Computed values

Task: estimate the r²SCAN result for W2Si3O12 in No. 198.
Answer: volume per atom 15 Å³ per atom

Task: estimate the r²SCAN result for the Cu3Zn (221) surface in No. 221.
Answer: electron work function 4.5 eV

Q: What does r2SCAN+rVV10 give for Se8S in No. 5?
A: The volume per atom is 27 Å³ per atom.

Task: estimate the r²SCAN result for Sr2AuScO4 in No. 60.
Answer: E_form -2.7 eV/atom

Task: estimate the r²SCAN result for Tm5As2S4 in No. 10.
Answer: D_calc 7.33 g/cm^3, energy above the convex hull of competing phases 10 meV per atom and electronic density of states at the Fermi level N(EF) 0.17 per eV per atom

Task: estimate the r2SCAN+rVV10 result for K2PtTe in No. 194.
Answer: volume per atom 28 Å³ per atom

Q: What does r2SCAN+rVV10 give for Ba2InO in Cmcm?
A: The volume per atom is 29 Å³ per atom.

Q: What does r²SCAN give for BeAlB in No. 216?
A: The rigidity modulus is 141 GPa and the Young modulus is 321 GPa.

Task: estimate the r2SCAN+U result for ZnMnTi2O6 in R3.
Answer: magnetic moment 0.0 μB/atom

Task: estimate the r²SCAN result for the Hf2Zr2CuAu (010) surface in No. 65.
Answer: electron work function 4.4 eV

Task: estimate the HSE06 result for Hf2O(SO4)3 in No. 167.
Answer: calculated Eg (direct) 6.87 eV and bandgap calculated with spin–orbit coupling (SOC) 6.84 eV

Q: What does derived from AMSET without the carriers' screening of phonons (r2SCAN's bands fitted to HSE06's, with spin-orbit coupling), and from the phonons' Boltzmann equation (r2SCAN+rVV10) give for ordered Mg0.5Cd0.5Se2 in No. 148 (temperature: 300)?
A: The figure of merit zT at 600 K and optimal hole doping, with κl scaled from its 300 K value is 0.75.

Q: What does r²SCAN give for PON in No. 19?
A: The calculated band gap Eg is 5.8 eV.

Q: What does PBEsol give for Nd3Th4N7 in No. 146 (remark: 4f levels left out)?
A: The calculated band gap Eg is 0.0 eV.

Task: estimate the r²SCAN result for the (201) surface of ZrNb9 in P4/m.
Answer: electron work function 3.9 eV

Task: estimate the r²SCAN result for Cu7Cd6 in I-43m.
Answer: rigidity modulus 26.2 GPa and Young modulus 71.7 GPa

Q: What does HSE06 give for ZnInAl2As3Se in Pm?
A: The magnetic moment is 0.0 μB/atom.

Task: estimate the r2SCAN+rVV10 result for Li3AgPb2Te4 in P3m1.
Answer: rigidity modulus 18 GPa and Young modulus 47 GPa

Task: estimate the r2SCAN, Reuss's bound at 300 K result for Li4NiGa2 in R-3m.
Answer: r2SCAN Reuss-averaged bulk modulus at room temperature 34.2 GPa

Task: estimate the r2SCAN+U result for monoclinic Nd2Ti2O7 in No. 4.
Answer: E_form -3.6 eV/atom

Task: estimate the r²SCAN result for SiO2 in P42/nmc.
Answer: rigidity modulus 80 GPa and Young modulus 212 GPa
Experimentally, SiO2 (amorphous, fused silica) has a Young's modulus of 72 GPa (fibre). Experimentally, SiO2 (amorphous, silica glass) has a shear modulus of 31.2 GPa.

Q: What does r2SCAN with the gap of HSE06, with independent particles give for chalcopyrite BeCN2?
A: The largest principal static electronic refractive index n(0) is 2.10 and the single-oscillator energy E0 is 12.7 eV.

Task: estimate the r²SCAN result for LaY(BO3)2 in P21/c.
Answer: magnetic moment 0.0 μB/atom

Q: What does isotropic Eliashberg theory in PBEsol give for rocksalt InSe?
A: The superconducting critical temperature Tc from the isotropic Eliashberg equations is 7.3 K.

Q: What does r2SCAN+U give for Mg3WO5 in No. 12?
A: The rigidity modulus is 77 GPa and the Young modulus is 192 GPa.

Q: What does HSE06 give for Mg3VO4 in No. 221 (temperature: 300)?
A: The proportion of heat-carrying phonon scattering due to 4-phonon interactions at room temperature (Peierls-Boltzmann equation, HSE06 hybrid functional) is 7.7 %, the mean free path above which phonons carry half of the heat at room temperature (Boltzmann transport, HSE06) is 96.1 nm and the HSE06 gain in phonon thermal conductivity at room temperature on removing isotope scattering is 4.5 %.

Task: estimate the r2SCAN, quasi-harmonic to first order result for Mg4P6N12S in No. 217.
Answer: r²SCAN orientation-averaged coefficient of linear thermal expansion at room temperature 2.7 ppm/K, mean linear CTE (300–1000 K, r2SCAN) 4.3 ppm/K, r2SCAN Grüneisen parameter γ at room temperature 0.63 and (∂P/∂T)_V at room temperature (r2SCAN) 1.22 MPa/K

Task: estimate the r2SCAN+rVV10 result for Ba2BiF2 in No. 139.
Answer: E_form -3.0 eV/atom

Task: estimate the r²SCAN result for rutile CrO2.
Answer: bulk modulus B 255 GPa
Measurements on it find a bulk modulus of 235 GPa (powder, high-pressure X-ray diffraction).

Task: estimate the r²SCAN result for Pt2Au4Ge in I4/mmm.
Answer: calculated band gap Eg 0.0 eV

Task: estimate the r2SCAN+rVV10 result for Sr5Ta4O15 in No. 164.
Answer: magnetic moment 0.0 μB/atom

Task: estimate the r²SCAN result for Sc3Sb2S in No. 164.
Answer: magnetic moment 0.0 μB/atom